DFT results

According to DFT (r2SCAN), cubic Cd3Ta [Pm-3m, cubic] ((001)-plane biaxial strain: -0.5%) has a volume of 19 Å³ per atom.
At the r2SCAN+D3(BJ) level, trigonal Al2NP [P3m1, trigonal] shows a volume of 14 Å³ per atom.
At the RPBE level, trigonal ordered W0.25Mo0.75SeTe [P3m1, trigonal] shows a computed bandgap energy of 0.4 eV.
According to HSE06@PBE, SnGe2SiO8 [C2/m] (-1% uniaxial strain along [001]) has a computed min. direct gap of 3.742 eV.
At the DFT (PBE) level, orthorhombic TiNbGe2 [Cmmm, orthorhombic] shows a lowest ω_opt(Γ) (< 0 if imaginary) of 25.52 cm-1.
At the DFT (r2SCAN) level, orthorhombic FeCsS2 [Immm, orthorhombic] (+0.5% [010] uniaxial strain) shows a lattice parameter a of 5.461 Å, a b-axis lattice constant of 7.235 Å, a c-axis length of 12.04 Å, a density of 3.530 g/cm³, a mean nearest-neighbour distance of 2.550 Å and a shortest S–neighbor distance in the first coordination shell of 2.228 Å. Experiment gives FeCsS2 (Immm) a = 5.42, b = 7.13, c = 11.92 Å (diffraction, on the paper's own axes). Experiment gives unstrained FeCsS2 (Immm) a density of 3.64 g/cm³ (X-ray density, X-ray diffraction).
According to DFT (PBEsol), MgLaScO4 [I4mm] (remark: doubtful) has a m_h* (harmonic average over directions) of 2.756 m₀.
At the DFT (PBE) level, WC-type NbN [P-6m2, hexagonal] (+2% [1-100] uniaxial strain) shows a density of electronic states g(E) within roughly 0.2 eV on either side of the Fermi level of 0.114 states/eV per atom, an E_strained − E_unstrained of 6.513 meV atom⁻¹ and a longitudinal stress in uniaxial tension (+) or compression (−) of 9.573 GPa.